Calculated properties

Ir2CoAl2 (I4/mmm); DFT-PBEsol; V/N 13.4 Å³ per atom
Au5 Cr3 (No. 65); PET-OMat-S (machine-learned potential) (remark: not the ground state); V/N 17.2 Å³ per atom
Ag1 Bi2 F8 (No. 12), external pressure of 20 GPa; DFT-PBEsol; V/N 10.9 Å³ per atom
Cd4HgS5 (R-3m); MACE-MPA-0 (machine-learned potential); V/N 21.1 Å³ per atom
phosphorus(V) bromide (No. 129); rev-vdW-DF2; V/N 31.4 Å³ per atom; vs observed: PBr5 (Pbcm): volume = 32.83 Å³/atom (diffraction)
MnFeHfSn2 (I-4m2); DFT-PBEsol; V/N 18.2 Å³ per atom
BaGe4O9 (P321); DFT-r2SCAN; V/N 13.3 Å³ per atom; vs observed: BaGe4O9 (P3): volume = 13.17 Å³/atom (diffraction)
Au1 C1 Cl1 Se1 (No. 63), (010) in-plane biaxial strain of -1.5%; HSE06+D3; V/N 28.8 Å³ per atom
Ac1 Cl4 K1 (No. 227); DFT-r2SCAN; V/N 31.3 Å³ per atom
IrRu5 (Cmmm), at 12 GPa; DFT-r2SCAN; V/N 13.3 Å³ per atom
Ir1 Rh2 Sc1 (No. 123); DFT-r2SCAN; V/N 14.9 Å³ per atom
molybdenum(IV) selenide (No. 187), external pressure of 4 GPa; MACE-MPA-0+D3(BJ) (machine-learned potential); V/N 19.4 Å³ per atom